When VNbO4 [I-4m2] is calculated with DFT-PBE, the a-axis lattice constant is 3.885 Å, the c-axis length is 9.845 Å, the volumetric mass density is 4.647 g/cm^3, the mean NN distance is 1.987 Å, the shortest O–X distance (X in the first shell) is 1.982 Å and the distance from oxygen to the furthest atom in its first coordination sphere is 2.064 Å.

We ran DFT-PBE on BiNaF₂Cl₂ [No. 99] and found that its a-axis lattice constant is 4.031 Å, its c-axis length is 6.791 Å, its volumetric mass density is 5.130 g/cm^3 and its mean NN distance is 2.578 Å.

When Al₆PAs₃Sb₂ [No. 25] (ε_[010] = +2.4%, uniaxial) is calculated with DFT (LDA), the a-axis lattice constant is 4.187 Å, the unit-cell parameter b is 4.087 Å, the c-axis length is 17.02 Å, the volumetric mass density is 3.770 g/cm^3, the mean NN distance is 2.489 Å and the shortest Al–X distance (X in the first shell) is 2.405 Å.

When AlZr₃HfYN₂ [No. 156] is calculated with DFT-PBEsol, the a-axis lattice constant is 3.238 Å, the c-axis length is 15.34 Å, the volumetric mass density is 7.105 g/cm^3, the mean NN distance is 2.456 Å, the shortest N–X distance (X in the first shell) is 2.215 Å and the distance from nitrogen to the furthest atom in its first coordination sphere is 2.277 Å.

We ran DFT-PBEsol on Zn₂MgO₃ [No. 8] (+1.2% biaxial strain parallel to (100)) and found that its a-axis lattice constant is 11.64 Å, its unit-cell parameter b is 3.300 Å, its c-axis length is 7.744 Å, its volumetric mass density is 4.693 g/cm^3, its mean NN distance is 1.976 Å and its shortest Zn–X distance (X in the first shell) is 1.974 Å.

We ran PBE+D3(BJ) on tetradymite-type Sb₂SeTe₂ and found that its a-axis lattice constant is 4.188 Å, its c-axis length is 29.31 Å, its volumetric mass density is 6.463 g/cm^3 and its mean NN distance is 2.987 Å. In experiments on Sb2SeTe2 (R-3m), a = 4.178, c = 29.896 Å (rhombohedral tetradymite, 300 K, hexagonal setting, powder XRD).

We ran PBE+D3(BJ) on PdTeSe [No. 156] and found that its a-axis lattice constant is 3.905 Å, its c-axis length is 4.872 Å, its volumetric mass density is 8.077 g/cm^3, its mean NN distance is 2.612 Å, its shortest Pd–X distance (X in the first shell) is 2.586 Å and its distance from palladium to the furthest atom in its first coordination sphere is 2.663 Å.

When V₂CrCuO₈ [No. 12] is calculated with PBE+U, the a-axis lattice constant is 9.928 Å, the unit-cell parameter b is 9.067 Å, the c-axis length is 6.910 Å and the conventional unit cell angle β is 107.1 deg.

When CoZnNaF₆ [No. 102] is calculated with PBE+U, the a-axis lattice constant is 4.844 Å and the c-axis length is 9.627 Å.

We ran DFT-PBE on Ca2TiNbO6 [P4/mmm] and found that its a-axis lattice constant is 3.958 Å, its c-axis length is 7.922 Å, its volumetric mass density is 4.240 g/cm^3 and its mean NN distance is 2.110 Å.

When W₄ZrHf [No. 216] is calculated with DFT-PBE, the a-axis lattice constant is 7.638 Å, the volumetric mass density is 14.98 g/cm^3 and the mean NN distance is 2.855 Å.

When Fe₂MnBGe [No. 140] is calculated with DFT-PBE, the a-axis lattice constant is 5.243 Å and the c-axis length is 8.359 Å.

We ran DFT-r2SCAN on Al₂GaIn₅N₈ [No. 8] (-1.2% biaxial strain parallel to (001)) and found that its a-axis lattice constant is 22.39 Å, its unit-cell parameter b is 3.332 Å, its c-axis length is 5.950 Å, its volumetric mass density is 6.252 g/cm^3, its mean NN distance is 1.992 Å and its shortest In–X distance (X in the first shell) is 2.091 Å.

When 2H-NbLiS₂ (ε_[112̄0] = -2.4%, uniaxial) is calculated with DFT-PBEsol, the a-axis lattice constant is 3.323 Å, the c-axis length is 12.93 Å, the volumetric mass density is 4.472 g/cm^3, the mean NN distance is 2.478 Å, the shortest S–X distance (X in the first shell) is 2.464 Å and the distance from sulfur to the furthest atom in its first coordination sphere is 2.538 Å. Measurements on unstrained NbLiS2 (P63/mmc) find a = 3.331, c = 12.9 Å.

When beta′-MoO₃ (+1% biaxial strain parallel to (001)) is calculated with DFT-PBEsol, the a-axis lattice constant is 7.328 Å, the unit-cell parameter b is 7.726 Å, the c-axis length is 10.73 Å, the volumetric mass density is 4.304 g/cm^3, the mean NN distance is 1.768 Å and the shortest O–X distance (X in the first shell) is 1.733 Å. Experimentally, MoO3 (P21/c) has a = 7.425 Å (neutron powder diffraction, on the paper's own axes). Experimentally, unstrained MoO3 (molybdite, Pnma) has a density of 4.71 g/cm³ (299 K, X-ray density).

When ZrS3 [P21/m] (-1% biaxial strain in the (001) plane) is calculated with r²SCAN+D3(BJ), the a-axis lattice constant is 5.085 Å, the unit-cell parameter b is 3.597 Å, the c-axis length is 9.044 Å, the volumetric mass density is 3.792 g/cm^3, the mean NN distance is 2.334 Å and the shortest S–X distance (X in the first shell) is 2.067 Å. In experiments on ZrS3 (P21/m), a = 5.111, b = 3.618, c = 8.973 Å (powder XRD at room temperature, on the paper's own axes). In experiments on unstrained ZrS3 (monoclinic, P21/m), the density is 3.66 g/cm³ (298 K).

When GeSn₃O₄ [No. 8] (2 GPa) is calculated with rev-vdW-DF2, the a-axis lattice constant is 4.886 Å, the unit-cell parameter b is 4.657 Å, the c-axis length is 11.41 Å, the volumetric mass density is 6.310 g/cm^3, the mean NN distance is 2.076 Å and the avg. NN distance at the Ge site (4 neighbors) is 2.191 Å.

When Bi₂VSr [No. 139] (-1.5% biaxial strain parallel to (001)) is calculated with DFT-PBEsol, the a-axis lattice constant is 4.478 Å, the c-axis length is 22.80 Å, the volumetric mass density is 8.087 g/cm^3, the mean NN distance is 3.055 Å, the shortest Bi–X distance (X in the first shell) is 2.805 Å and the distance from bismuth to the furthest atom in its first coordination sphere is 3.477 Å.

When CaFe2PAs [I4mm] is calculated with DFT-PBEsol, the a-axis lattice constant is 3.867 Å, the c-axis length is 9.984 Å, the volumetric mass density is 5.730 g/cm^3, the mean NN distance is 2.378 Å, the shortest P–X distance (X in the first shell) is 2.182 Å and the distance from phosphorus to the furthest atom in its first coordination sphere is 2.182 Å.

When WMoSe2Te2 [P-6m2] is calculated with rev-vdW-DF2, the a-axis lattice constant is 3.418 Å, the c-axis length is 13.55 Å, the volumetric mass density is 8.395 g/cm^3, the mean NN distance is 2.643 Å, the shortest W–X distance (X in the first shell) is 2.719 Å and the distance from tungsten to the furthest atom in its first coordination sphere is 2.719 Å.

When ZnCd₃Se₄ [No. 4] (ε_[001] = +1%, uniaxial) is calculated with DFT-r2SCAN, the a-axis lattice constant is 7.341 Å, the unit-cell parameter b is 6.916 Å, the c-axis length is 8.604 Å, the volumetric mass density is 5.462 g/cm^3, the mean NN distance is 2.556 Å and the shortest Se–X distance (X in the first shell) is 2.457 Å.

When Mn₆ScGe₆ [No. 191] is calculated with DFT-PBE, the a-axis lattice constant is 5.126 Å and the c-axis length is 8.106 Å. Measurements on it find a = 5.177, c = 8.084 Å.

We ran DFT-PBE on Cd₅S₃Se₂ [No. 8] (-3% biaxial strain parallel to (001)) and found that its a-axis lattice constant is 13.73 Å, its unit-cell parameter b is 4.138 Å, its c-axis length is 10.54 Å, its volumetric mass density is 5.068 g/cm^3, its mean NN distance is 2.569 Å and its shortest Cd–X distance (X in the first shell) is 2.542 Å.

When NbYO₄ [No. 4] (6 GPa) is calculated with DFT-PBEsol, the a-axis lattice constant is 5.085 Å, the unit-cell parameter b is 5.153 Å, the c-axis length is 5.198 Å, the volumetric mass density is 6.043 g/cm^3, the mean NN distance is 2.028 Å and the shortest O–X distance (X in the first shell) is 1.981 Å. When NbYO4 (β-fergusonite, C2/c) at ambient pressure is measured, the density is 5.57 g/cm³ (calculated from cell).

We ran DFT-PBE on SnCoCu₂Se₄ [No. 5] and found that its a-axis lattice constant is 8.055 Å, its unit-cell parameter b is 11.41 Å, its c-axis length is 5.689 Å, its volumetric mass density is 5.560 g/cm^3, its mean NN distance is 2.429 Å and its conventional unit cell angle β is 134.9 deg. Experiment gives SnCoCu2Se4 (tetragonal, I-42m) a density of 5.6699 g/cm³ (calculated from X-ray cell).

We ran DFT-PBE on ScNaF4 [R-3m] and found that its a-axis lattice constant is 3.775 Å, its c-axis length is 18.48 Å, its volumetric mass density is 3.145 g/cm^3, its mean NN distance is 2.151 Å, its shortest F–X distance (X in the first shell) is 2.005 Å and its distance from fluorine to the furthest atom in its first coordination sphere is 2.666 Å.

When Ba2RuTaO6 [P4/mmm] (+1% biaxial strain in the (001) plane) is calculated with DFT-PBE, the a-axis lattice constant is 4.136 Å, the c-axis length is 8.097 Å, the volumetric mass density is 7.823 g/cm^3, the mean NN distance is 2.179 Å, the shortest Ru–X distance (X in the first shell) is 2.068 Å and the distance from ruthenium to the furthest atom in its first coordination sphere is 2.084 Å.

We ran DFT-r2SCAN on SnGeSi₁₀ [No. 8] and found that its a-axis lattice constant is 14.57 Å, its unit-cell parameter b is 3.903 Å, its c-axis length is 9.372 Å, its volumetric mass density is 3.062 g/cm^3, its mean NN distance is 2.373 Å and its conventional unit cell angle β is 106.1 deg.

We ran DFT-r2SCAN on Se [No. 12] (1 GPa) and found that its a-axis lattice constant is 6.866 Å, its unit-cell parameter b is 3.792 Å, its c-axis length is 5.192 Å, its volumetric mass density is 5.824 g/cm^3, its mean NN distance is 2.639 Å and its shortest Se–X distance (X in the first shell) is 2.616 Å. Experiment gives Se (phase not stated) at ambient pressure a density of 4.81 g/cm³ (printed as specific gravity).

When Be₃PBi [No. 25] is calculated with DFT-PBE, the a-axis lattice constant is 3.664 Å, the unit-cell parameter b is 3.859 Å, the c-axis length is 5.826 Å, the volumetric mass density is 5.382 g/cm^3 and the mean NN distance is 2.285 Å.

When Sn₂CoP₂O₁₀ [No. 14] is calculated with PBE+U, the a-axis lattice constant is 7.570 Å, the unit-cell parameter b is 7.791 Å, the c-axis length is 7.411 Å and the conventional unit cell angle β is 119.0 deg.

When chalcopyrite GaCuSe₂ [No. 122] is calculated with DFT-PBE, the a-axis lattice constant is 5.688 Å, the c-axis length is 11.29 Å, the volumetric mass density is 5.296 g/cm^3, the mean NN distance is 2.446 Å, the shortest Ga–X distance (X in the first shell) is 2.478 Å and the distance from gallium to the furthest atom in its first coordination sphere is 2.478 Å. As measured, GaCuSe2 (I-42d) has a = 5.618, c = 11.01 Å (chalcopyrite, 298 K) and a density of 5.56 g/cm³ (chalcopyrite).